Computed values

formula	space group	system	theory	remark	result	experimental value
hexagonal lithium silver carbide LiAgC$_{2}$	No. 187	(11$\bar{2}$0)-oriented surface, 3.8 Å thick layer	HLE16	-	ionisation energy 7.44 eV	-
orthorhombic lanthanum uranium tungsten boride LaUW$_{2}$B$_{8}$	No. 38	-	PET-OMat-S (machine-learned potential)	-	ΔH$_{f}$ -0.45 eV/atom	-
Cd2Hg2Te3S	P1	-	PET-OMat-S (machine-learned potential)	-	average volume per atom 33.9 Å³ per atom	-
Pd4Cu5	I4/mmm	-	DFT (PBEsol)	-	density of states within about 0.2 eV of the Fermi energy 0.558 states/eV per atom	-
tetragonal Ce-Ir-Sn compound CeIr$_{2}$Sn$_{2}$	No. 129	-	SevenNet-0 (machine-learned potential)	-	average volume per atom 21.8 Å³ per atom	volume = 20.33 Å³/atom (diffraction)
monoclinic NiSe$_{4}$S$_{2}$F$_{2}$	No. 8	-	rev-vdW-DF2	-	hole effective mass m$_{h}$* harmonically averaged over directions 0.857 m0; alloy formation enthalpy from the P$\bar{1}$ parent compounds NiS$_{6}$F$_{2}$ and NiSe$_{6}$F$_{2}$ 10.43 meV atom⁻¹	-
orthorhombic N2 Pb1 S2	P2_12_12_1	Se_S (1-fold site), 1 out of 16	r2SCAN+rVV10	-	substitution energy 0.24 eV	-
Pd3NiGa4	R3	Au substituting for Ni, 1 in 4	AM05	doubtful: it includes the strain energy of another functional's geometry	substitution energy 0.11 eV	-
Au3Ag2Zn2	C2/m	(001) surface, 6.3 Å film	HISS	doubtful: it includes the strain energy of another functional's geometry	surface energy 1.28 J m⁻²	-
cubic Pd-In compound PdIn	No. 221	-	HSE12	-	density of states within about 0.4 eV of the Fermi energy 0.247 states/eV per atom	-
Pt-Pd-Zn compound Pt$_{4}$Pd$_{5}$Zn$_{4}$	-	(110) slab, ~14 Å thick, indexed on the ordered crystal's axes, outermost Pt replaced by Ir	DFT (PBEsol)	-	workfunction 5.04 eV	-
trigonal InAl$_{3}$N$_{2}$P$_{2}$	No. 156	-	r2SCAN meta-GGA	-	ΔH$_{f}$ -0.53 eV/atom	-
hexagonal strontium platinum silicide SrPt$_{3}$Si$_{2}$	No. 194	(10$\bar{1}$0)-oriented surface, 10.9 Å thick layer	SevenNet-0 (machine-learned potential)	-	surface energy 1.26 J m⁻²	-
monoclinic hafnium niobium tin sulfide HfNbSn$_{2}$S$_{8}$	No. 6	2D sheet, number of layers: 1	rVV10	-	cleaving energy 0.37 J m⁻²	-
hexagonal TiSiO$_{4}$	No. 186	-	DFT (PBEsol)	doubtful	hole effective mass m$_{h}$* harmonically averaged over directions 1.775 m0	-
monoclinic SrZnB$_{2}$O$_{5}$	No. 5	-	r2SCAN meta-GGA	-	unit-cell edge length a 6.227 Å; length of lattice vector b 9.087 Å; cell length c 3.809 Å	-